1. InMn5 (space group Cmmm): MACE-MPA-0 (machine-learned potential) volume 13.1 Å³ per atom
2. Ca (space group I4/mmm): MEAM (force field) (remark: doubtful) volume 43.0 Å³ per atom [lab value: Ca (Fm-3m): volume 43.93 Å³/atom (298 K, diffraction)]
3. Cu2GeSTe3Zn (space group Amm2): SOGGA11 (remark: doubtful: it relaxed to a cell whose proportions differ from the given one's by over 8%) volume 24.7 Å³ per atom
4. AlTi5 (space group Cmmm), (001)-plane biaxial strain: +1.6%: GGA-PBEsol volume 16.5 Å³ per atom
5. C13H16Ru (space group P212121): PET-MAD-S 1.6+D3(BJ) (machine-learned potential) volume 8.3 Å³ per atom [lab value: volume 8.90 Å³/atom (150 K, diffraction)]
6. BiO6Sr3 (space group R-3): GGA-PBEsol volume 16.4 Å³ per atom
7. Pt3V (space group P63/mmc), nonmagnetic calculation: r2SCAN+rVV10 volume 14.5 Å³ per atom [lab value: Pt3V (Pm-3m): volume 14.49 Å³/atom (diffraction)]
8. CoRhRu6 (space group Pm-3): r²SCAN volume 13.7 Å³ per atom
9. Rh3Ti (space group P63/mmc): GGA-PBEsol volume 13.8 Å³ per atom [lab value: Rh3Ti (Pm-3m): volume 13.96 Å³/atom (diffraction)]
10. AlGeIn2La6 (space group F222): GGA-PBEsol volume 29.0 Å³ per atom
11. Te2V (space group P63mc), (0001)-plane biaxial strain: +1.5%: BEEF-vdW (remark: doubtful) volume 27.8 Å³ per atom [lab value: unstrained Te2V (C2/m): volume 24.47 Å³/atom (diffraction)]
12. AgCuGa2Se4 (space group P1): PET-OMAD-S (machine-learned potential) volume 23.1 Å³ per atom